r2SCAN predicts that the barium rhodium silicide BaRhSi2 in R-3m has a density of states within about 0.2 eV of the Fermi level of 0.655 states/eV per atom, a mean Fermi velocity of 4.121 10⁵ m/s, a Drude plasma energy (mean over directions) of 4.510 eV, a Drude plasma energy (in the basal plane) of 5.105 eV, a Drude plasma energy (along c) of 2.980 eV and a resistivity times mean free path, ρλ (mean over directions) of 13.55 10⁻¹⁶ Ω m².

LDA gives intermetallic Ni2AuIn in P4/mmm (on the lattice of Pd2AuIn) a net magnetic moment of 0.00 μB per atom.

PBEsol gives ordered FrTlI1.5Br0.5 in Pm (-2% uniaxial strain along [001]) (remark: without LO-TO splitting) a highest zone-center phonon frequency of 73 cm⁻¹.

MACE-MPA-0 (machine-learned potential) gives Cd6HgSe3Te4 in R3m a volume of 34.0 Å³ per atom.

AM05 predicts that SnGeO4 in I-4m2 (+2% biaxial strain in the (001) plane) has a calculated smallest direct gap of 1.930 eV.

HSE06 predicts that the barium indium oxide Ba3In2O6 in I4/mmm has a lattice constant a of 4.193 Å, a lattice constant c of 21.63 Å, a density of 6.441 g/cm³, a mean distance to the nearest neighbour of 2.247 Å, a shortest distance from Ba to its first shell of neighbours of 2.557 Å and a longest distance from Ba to its first shell of neighbours of 2.774 Å. When it is measured, a = 4.187, c = 21.704 Å (diffraction).

OFR2 predicts that the barium strontium magnesium oxide Ba2SrMgO in P4/mmm has a volume of 32.3 Å³ per atom.

PBEsol predicts that NaAlSiSe4 in I-4 has a formation energy of -0.75 eV per atom.

r2SCAN gives SrGe4Se2S3 in Immm a hole mass (harmonic mean over directions) of 0.107 m_e.

optPBE-vdW predicts that intermetallic Ca3Au2 in P-3m1 has a density of states within about 0.2 eV of the Fermi level of 0.665 states/eV per atom.

PBEsol gives Co4SbAs3S4 in P1 a mean electron effective mass of 2.52 electron masses.

r2SCAN gives Ca3NF3 in Pm-3m an elastic constant C44 of 47.47 GPa, a Poisson's ratio (Hill average) of 0.218, a longitudinal speed of sound in a polycrystal of 7.414 km/s, a transverse speed of sound in a polycrystal of 4.453 km/s and an elastic Debye temperature of 585.4 K.

vdW-DF3-opt2 predicts that RbNa2AgSO in Pmn21 has a mean electron effective mass of 0.60 electron masses.

N12 gives the silver selenide Ag4Se3 in I41/amd a formation energy of 0.10 eV per atom.

r2SCAN+SOC predicts that β-hafnium molybdate (+3% uniaxial strain along [100]) has an energy relative to the unstrained cell of 3.536 meV/atom and a uniaxial stress, positive in tension of 3.011 GPa.

HSE06 predicts that BAl6Sb3As4 in C2/m has a calculated band gap of 0.00 eV.

MS-PBEl gives Ag2CdGeSe4 in I-4 a volume of 26.9 Å³ per atom.

PBEsol gives ordered InGa0.5Al0.5Sb0.5As2.5 in Cm (+3% uniaxial strain along [001]) (remark: without LO-TO splitting) a highest zone-center phonon frequency of 340 cm⁻¹.

r2SCAN predicts that CuAl in Pmmm (on the lattice of PtAl) (remark: doubtful) has a mean Fermi velocity of 8.703 10⁵ m/s.

HSE06 gives intermetallic La2CdCu in P4/mmm (on the lattice of La2AgCu) a lowest optical phonon at the zone centre (negative if imaginary) of 77.23 cm⁻¹.

PET-MAD-S 1.6 (machine-learned potential) gives intermetallic Mg3La2 in C2/m (remark: doubtful: the cells may differ in a second way, such as a distortion that only some of them made, so their differences needn't come from the stated change) a highest zone-centre vibration of the computed cell of 235.1 cm⁻¹.

PET-OMAD-S (machine-learned potential) predicts that intermetallic BaPtInSn2 in Imm2 (-1.6% biaxial strain in the (001) plane) has a lowest optical phonon at the zone centre (negative if imaginary) of 48.67 cm⁻¹.

PBEsol gives cesium hydrosulfide in P21/m (-1% biaxial strain in the (010) plane) a static dielectric constant of 10.4.

HSE06 gives Ge3Si7 in I-4m2 a formation energy of 0.01 eV per atom.